First-principles data

We ran HSE06@PBE on ordered In₀.₅Ga₀.₅N (Cm, No. 8) and found that its computed VBM–CBM gap is 1.32 eV. As measured, In0.5Ga0.5N (alloy, wurtzite, P63mc) has a band gap of 1.75 eV (film, 295 K, optical absorption).
When PbAs₂O₆ (P3̄1m, No. 162) is calculated with DFT (r2SCAN), the computed VBM–CBM gap is 2.67 eV.
When Sb2Se2Te (R-3m) is calculated with GW (G0W0 from PBEsol), the computed VBM–CBM gap is 0.32 eV.
When ordered In₀.₂₅Al₀.₇₅N (Cm, No. 8) is calculated with DFT-PBEsol, the computed VBM–CBM gap is 2.41 eV.
When LaScO₃ (lanthanum scandate) (P3m1, No. 156) is calculated with DFT (r2SCAN), the computed VBM–CBM gap is 3.90 eV. In the lab, LaScO3 (Pnma) shows a band gap of 6.0 eV (onset of optical conductivity).
When ScB₃P₄ (Amm2, No. 38) is calculated with rVV10, the computed VBM–CBM gap is 0.00 eV.
We ran PBE+D3+SOC on Ga2SbBi (P4mm) (at 6 GPa) and found that its computed VBM–CBM gap is 0.00 eV.
We ran DFT (r2SCAN) on Ge₂As₂Te₅ (P3̄m1, No. 164) ((0001)-plane biaxial strain: +2%) and found that its computed VBM–CBM gap is 0.19 eV.
When Cs₂PbO₃ (Cmcm, No. 63) ((001)-plane biaxial strain: +1%) is calculated with HSE06@PBE, the computed VBM–CBM gap is 2.90 eV.
When AlN (aluminum nitride) (under biaxial strain of +3.6% in the (0001) plane, other dimensions fixed) is calculated with HSE06@PBE, the computed VBM–CBM gap is 4.69 eV. In experiments on unstrained AlN (P63mc), the band gap is 6.1 eV.
When Nb₂WCN₂ (P3m1, No. 156) (under uniaxial strain of -0.8% in the [0001] direction) is calculated with DFT-PBEsol, the computed VBM–CBM gap is 0.00 eV.
We ran DFT-PBE on CaZn₂PBi (Pmmm, No. 47) and found that its computed VBM–CBM gap is 0.00 eV.
When Si2CGe (R3m) (+1.5% biaxial strain in the (0001) plane) is calculated with GFN1-xTB (tight binding), the computed VBM–CBM gap is 0.00 eV.
We ran HSE06@PBE on LiC (I41/acd) and found that its computed VBM–CBM gap is 4.49 eV.
We ran DFT-PBE on SrCaVO₄ (I4mm, No. 107) ([001], [110] shear strain component = +2.25%) and found that its computed VBM–CBM gap is 0.00 eV.
We ran optB88-vdW on MgZn₅O₆ (R3, No. 146) (pressure: 6 GPa) and found that its computed VBM–CBM gap is 1.44 eV.
We ran PBE+rVV10L on ordered Zr₀.₅Ti₀.₅O₂ (Pmn2₁, No. 31) and found that its computed VBM–CBM gap is 3.35 eV. In experiments on Zr0.5Ti0.5O2 (alloy, Pbcn), the band gap is 3.65 eV (diffuse reflectance at room temperature).
When Ta₂VC₃ (C2/c, No. 15) is calculated with SCAN, the computed VBM–CBM gap is 0.00 eV.
When RuIr (R3̄m, No. 166) ([0001], [11̄00] shear strain component = +1.2%) is calculated with vdW-DF, the computed VBM–CBM gap is 0.00 eV.
When NaCl-type neodymium monosulfide (under uniaxial strain of +2.4% in the [001] direction) is calculated with PBEsol+U (remark: doubtful: the cell isn't fully relaxed), the computed VBM–CBM gap is 0.00 eV. In experiments on unstrained NdS (NaCl type, Fm-3m), the band gap is 0 eV (a metal, no gap).
When NaBiTi₂O₆ (bismuth sodium titanate) (P4mm, No. 99) is calculated with DFT-PBE, the computed VBM–CBM gap is 2.46 eV. In experiments on Bi0.5Na0.5TiO3 (rhombohedral perovskite, R3c), the band gap is 3.3 eV.
When Hg₂AsBr (R3m, No. 160) is calculated with PBEsol+D3(BJ), the computed VBM–CBM gap is 0.00 eV.
We ran DFT (LDA) on HfTi₂C₃ (P3̄m1, No. 164) and found that its computed VBM–CBM gap is 0.00 eV.
When Cd4Se3Te (P3m1) (+2.4% biaxial strain in the (0001) plane) is calculated with revPBE, the computed VBM–CBM gap is 0.25 eV.